HISS gives tetragonal CSi4 (space group I-4m2) a volume of 16 Å³ per atom.
SevenNet-l3i5 (machine-learned potential) gives tetragonal MgGeSb2 (space group I-42d) a volume of 33 Å³ per atom.
DFT (PBEsol) predicts that Rh5Pb (space group R32) has a volume of 15 Å³ per atom.
r2SCAN+SOC gives InRuIrSn (space group Imm2) a volume of 17 Å³ per atom.
r2SCAN meta-GGA predicts that trigonal BaPb2Te3 (space group P-3m1) has a volume of 38 Å³ per atom.
PBEsol+U predicts that chalcopyrite CuInSe2 (space group I-42d) has a volume of 24 Å³ per atom. In the lab, CuInSe2 (I-42d) shows a volume of 24.29 Å³/atom (diffraction).
DFT (PBEsol) gives CaAu2Si2 (space group Fmmm) a volume of 19 Å³ per atom. In experiments on CaAu2Si2 (I4/mmm), the volume is 18.70 Å³/atom (diffraction).
DFT-LDA gives NiRh2Al3 (space group P-3m1) a volume of 13 Å³ per atom.
WC gives tetragonal Rb2Cd2F4BrCl (space group I4mm) a volume of 23 Å³ per atom.
DFT (PBEsol) predicts that cubic CuBC4N4 (copper(I) tetracyanoborate) (space group P-43m) (-2.4% biaxial strain in the (001) plane) has a volume of 15 Å³ per atom.
rVV10 gives SeOF2 (space group Pca21) (at 2 GPa) a volume of 14 Å³ per atom. Experimentally, SeOF2 (Pca21) at ambient pressure has a volume of 16.44 Å³/atom (diffraction).
rev-vdW-DF2 gives orthorhombic Zr2CN (space group Pmma) a volume of 12 Å³ per atom.
SOGGA11 gives tetragonal Rb2InBr5 (space group P4/mmm) a volume of 49 Å³ per atom.
r2SCAN meta-GGA gives tetragonal Ti4ZrCu (space group P4/mmm) a volume of 17 Å³ per atom.
DFT-LDA predicts that KHS (space group I4mm) has a volume of 22 Å³ per atom.
PET-OMAD-S (machine-learned potential) gives orthorhombic BiInSb2Te6 (space group Imm2) a volume of 31 Å³ per atom.